Simulation summary

Crystal, Symmetry, Case, Method, Remark, Result, lab value
Mn-Pd compound Mn3Pd, I4/mmm, in the Mn3Co lattice, PBEsol, -, mean NN distance 2.408 Å; mean bond length between the Pd site and its 12 nearest neighbours 2.432 Å, -
URh2Pb2, I4/mmm, -, HSE06, -, total magnetic moment per atom 0.0 Bohr magnetons per atom, -
Ce2S2Te, P-3m1, -, PET-OMat-S (machine-learned potential), -, formation energy per atom -1.8 eV/atom, -
Ba2SrP2O8, R-3m, -, PET-OMat-S+D3(BJ) (machine-learned potential), -, volume 14 Å^3/atom, -
GaBN2, P3m1, -, LDA, -, volume 8 Å^3/atom, -
A15 Ta3Sn, -, +1% (110) biaxial strain, CHGNet 0.3.0 (machine-learned potential), -, volume 19 Å^3/atom, unstrained Ta3Sn (Pm-3n): volume = 18.36 Å³/atom (diffraction)
Zr4NiPd3P4 (zirconium nickel palladium phosphide), Fmm2, -, PBEsol+DMFT, -, maximum PM-phase persistent d-shell moment 0.055 μ_B; largest instantaneous d-shell magnetic moment 1.026 μ_B; mass enhancement factor 1.057, -
Cr5Fe3, Cmmm, -, PBEsol, doubtful, D(E) averaged from about 0.2 eV below to about 0.2 eV above E_F 1.095 states/eV per atom; largest atomic spin magnetic moment 1.934 μ_B, -
LiMgLa2Ru2Si4, C222, -, r²SCAN, -, first-shell Mg bond distance (max.) 2.542 Å, -
ordered Sn3Te0.5Se0.5, Pmm2, -0.8% (010) biaxial strain, PBEsol, doubtful, D(E) averaged from about 0.4 eV below to about 0.4 eV above E_F 0.406 states/eV per atom; energy difference ΔE with respect to the unstrained lattice 1.781 meV atom⁻¹, -
XeC2O4F2, C2/m, under an applied pressure of 1.5 GPa, PET-OMat-S+D3(BJ) (machine-learned potential), -, lowest zone-centre optic mode frequency (negative when imaginary) 73.94 1/cm, -
CsVCl3 (cesium vanadium chloride), P6_3/mmc, "(0001)-plane biaxial strain: +1.5%, cell clamped out of plane", PBEsol+DMFT, -, maximum PM-phase persistent d-shell moment 2.917 μ_B; largest instantaneous d-shell magnetic moment 3.006 μ_B, -